First-principles data

| compound | space group | system | method | volume per atom [Å³/atom] | expt. |
|---|---|---|---|---|---|
| TiMoSi2 | C2/m | - | optB86b-vdW | 14.5 | - |
| Cd2Zn3SSe4 | R3m | -3% biaxial strain in the (11-20) plane | Stillinger-Weber (force field) | 23.2 | - |
| NPtV₃ | No. 221 | - | r2SCAN meta-GGA | 12.0 | - |
| ClCsKO₂ | No. 8 | - | SOGGA | 26.5 | - |
| ordered Cd₀.₂Zn₀.₈Se₀.₈Te₀.₂ | No. 160 | +0.8% (112̄0) biaxial strain | DFT (PBEsol) | 24.7 | - |
| Ge₅Sn | No. 156 | at a pressure of 1.5 GPa | DFT (PBEsol) | 24.2 | - |
| potassium nitrite (KNO₂) | No. 5 | - | r2SCAN meta-GGA | 18.1 | KNO2 (Cm): volume 18.41 Å³/atom (diffraction) |
| Rb2PdAsP | P21/m | +1.2% biaxial strain in the (001) plane | r2SCAN meta-GGA | 30.3 | - |